According to r2SCAN, face-centered cubic lithium has a bulk modulus of 13 GPa. In the lab, Li (Im-3m) shows a bulk modulus of 11.1 GPa (polycrystal, 295 K, ultrasonic pulse-echo). According to revTPSS, a Pb substitutional on Bi (Pb_Bi) (site 2 of 2) in rhombohedral Bi2FeAlO6 in R3 (1 in 6) has a net μ_spin per cell of 14 μB and a largest single-site spin moment (m_max) of 3.977 μB. According to PBEsol, the (100) face of CaBe2Ge2-type LaNi2As2 (8.4 Å film) has a workfunction of 4.04 eV. According to r2SCAN, a Sn substitutional on Mg (Sn_Mg) (site 2 of 7) in orthorhombic BaMg14Ga in Amm2 (7.14% Sn) has an a of 10.18 Å, a lattice parameter b of 6.309 Å, a c-axis length of 12.09 Å, an average of the 12 shortest interatomic distances from the doping site of 3.239 Å and a per-atom volume change ΔV/V_0 of 0.113 %.